Computed values

* tungsten(VI) oxide (space group P4/nmm): AM05 GH 95.58 GPa, VRH-averaged elastic modulus E 241.5 GPa, C11 344.0 GPa, C12 199.6 GPa, C13 92.28 GPa
* cesium hexafluorotitanate (space group P-3m1), biaxially strained by -1.5% in the (0001) plane: DFT (PBEsol) strain energy per atom 1.346 meV/atom, mean in-plane normal stress in the tension-positive convention -0.778 GPa
* tin carbide (space group R3m), biaxially strained by +0.75% in the (0001) plane: r2SCAN meta-GGA calculated energy band gap 0.8 eV
* PbSiC2 (space group Pmm2), at 0.5 GPa: DFT-LDA density of states within about 0.2 eV of the Fermi energy 0.289 states/eV per atom, mean Fermi velocity ⟨vF⟩ 7.969 10⁵ m/s
* Mo3NbS8 (space group P-6m2), biaxially strained by +3% in the (0001) plane: PBE+D3(BJ) volume per atom 18 Å³/atom
* La2RuAlO6 (space group P4/mmm): DFT (PBE) (remark: doubtful) mass per unit volume 7.068 g/cm³, length of lattice vector a 5.542 Å, mean distance between the ruthenium site and the 6 closest atoms 1.997 Å
* Nb2Ni2GeSi3 (space group Pm): DFT (PBE) enthalpy of formation -0.3 eV per atom
* FePtNi (space group P3m1), -1% biaxial strain in the (0001) plane: DFT (PBE) density of states within about 0.2 eV of the Fermi energy 0.855 states/eV per atom, mean Fermi velocity ⟨vF⟩ 4.084 10⁵ m/s, spin polarisation near the Fermi level -57.83 %, largest atomic spin magnetic moment 2.807 μB, strain energy per atom 3.399 meV/atom, mean in-plane normal stress in the tension-positive convention -4.303 GPa
* ordered In0.5Al0.5Sb0.25P0.25As0.5 (space group P1), 67% unlike-species pairs, P1 ordering: DFT (PBE) directionally averaged hole effective mass (harmonic mean) 0.406 m0, total-energy difference E − E(ordered Pm) -1.799 meV/atom
* Hf2AlAuO6 (space group Pmm2), at 5 GPa: DFT (PBEsol) length of lattice vector a 3.531 Å, b lattice parameter 8.920 Å, c-axis lattice parameter 4.031 Å, mass per unit volume 8.855 g/cm³, average distance from each atom to its closest neighbor 1.971 Å
* Li9Si4 (space group P6_3/mmc): DFT (PBE) enthalpy of formation -0.2 eV per atom
* ordered InCl0.5Br0.5, 2D form, ε_biax = +1% in plane: DFT (PBEsol) electron band mass 0.30 m0
* TaTiSr2O6 (space group P4/mmm): DFT (PBEsol) enthalpy of formation -3.2 eV per atom
* 2H-Si0.5Ge0.5, under biaxial strain of +3.6% in the (0001) plane, other dimensions fixed: DFT-LDA strain energy per atom 34.30 meV/atom, mean in-plane normal stress in the tension-positive convention 6.808 GPa
* ordered W0.25Mo0.75SSe (space group P3m1), biaxially strained by +2% in the (0001) plane: r2SCAN+rVV10 calculated minimum direct band gap 0.778 eV
* TlAgTe (space group Pnma): DFT (PBE) volume per atom 29 Å³/atom [experimental value: volume = 27.44 Å³/atom (diffraction)]